crystal, symmetry, case, method, remark, result, lab value
SnCd2Se2Te, P3m1, -, PBEsol, -, DOS within ~0.2 eV of EF 0.147 states/eV per atom, -
beta-MoSi2, P6422, -, PBE, -, V/N 13.6 Å³/atom, MoSi2 (I4/mmm): volume 13.42 Å³/atom (diffraction)
D019 WCo3, P63/mmc, -, PBE, -, magnetic moment 0.18 μB/atom, -
TiSnS4, P3m1, -, PBE+D3(BJ), -, unit-cell parameter a 3.530 Å; c-axis lattice parameter 11.45 Å; ρ_calc 3.962 g/cm^3; mean NN distance 2.496 Å; minimum first-shell coordination distance d_min of Ti 2.447 Å; first-shell Ti bond distance (max.) 2.452 Å, -
Mn5Si3, P63/mcm, biaxially strained by +1.5% in the (0001) plane, PBE, -, V/N 11.5 Å³/atom, unstrained Mn5Si3 (P63/mcm): volume 12.44 Å³/atom (diffraction)
Zn2PI, P3m1, -, MACE-MPA-0+D3(BJ) (machine-learned potential), without LO-TO splitting, highest-frequency Γ mode without LO–TO splitting 342 cm⁻¹, -
T′-La2CuO4, -, -, PBEsol, -, V/N 14.0 Å³/atom, La2CuO4 (Cmce): volume 13.63 Å³/atom (diffraction)
SbNbS4, P-6m2, -, rVV10, -, V/N 21.8 Å³/atom, -
CrFeCoSi, F-43m, under 5 GPa pressure, PBE, -, V/N 11.1 Å³/atom, -
AuCo2BiO4, C2/m, -, PET-OMat-S (machine-learned potential), -, V/N 12.3 Å³/atom, -
TaMo3As4, Cmc21, under +2.25% shear between [001] and [010], vdW-DF-cx, -, DOS within ~0.4 eV of EF 0.591 states/eV per atom, -
GaBN2, P-6m2, -, rev-vdW-DF2, without LO-TO splitting, highest-frequency Γ mode without LO–TO splitting 1035 cm⁻¹, -
Cu3Au-type AuAg3, -, -, PW91, -, lowest optical phonon frequency at Γ (imaginary shown as negative) 102.4 cm⁻¹, -
PtS, -, sheet, r2SCAN, -, work function Φ 5.50 eV, -
C, -, "sheet, +0.75% in-plane uniaxial strain perpendicular to the shortest lattice vector", r2SCAN, doubtful, work function Φ 4.30 eV, -
TaRuCo2, P4/mmm, under +5.4% shear between [110] and [001], LDA, -, DOS within ~0.2 eV of EF 1.016 states/eV per atom; average band velocity magnitude at EF 3.325 10⁵ m/s; E(ε) − E(0) 22.13 meV/atom; σ_shear 10.73 GPa, -
InGaAlP3, P3m1, -, PBEsol, -, transverse sound velocity vt of the polycrystalline aggregate 3.305 km/s; θD^el 391.4 K, -
Zn2Al5, C2/m, biaxially strained by -1.5% in the (001) plane, r2SCAN, -, unit-cell parameter a 9.179 Å; b lattice parameter 2.801 Å; c-axis lattice parameter 8.409 Å; ρ_calc 4.091 g/cm^3; mean NN distance 2.755 Å; minimum first-shell coordination distance d_min of Al 2.746 Å, -
ordered Cs2Hf0.5Ti0.5Cl6, R-3m, under 8 GPa pressure, PBEsol, -, unit-cell parameter a 6.631 Å; c-axis lattice parameter 32.45 Å; ρ_calc 4.771 g/cm^3; mean NN distance 2.563 Å; minimum first-shell coordination distance d_min of Cs 3.292 Å; first-shell Cs bond distance (max.) 3.336 Å, -
ordered InSb0.6As0.4, I-4m2, biaxially strained by -0.75% in the (001) plane, PBE, doubtful, E(ε) − E(0) 0.702 meV/atom, -
ZnSO4, F-43m, under 4.5 GPa pressure, PBEsol, -, calculated minimum direct band gap 5.000 eV, -
MgAlCH, P4/mmm, -, PBE, -, DOS within ~0.2 eV of EF 0.106 states/eV per atom, -
Ba2In2O5, Ima2, -1% uniaxial deformation along [100], PBEsol, -, V/N 16.8 Å³/atom, unstrained Ba2In2O5 (Ima2): volume 16.97 Å³/atom (diffraction)
WSeTe, -, "sheet, uniaxial strain of +2.25% parallel to the shortest primitive vector", HSE06@PBE, -, calculated minimum direct band gap 1.845 eV, -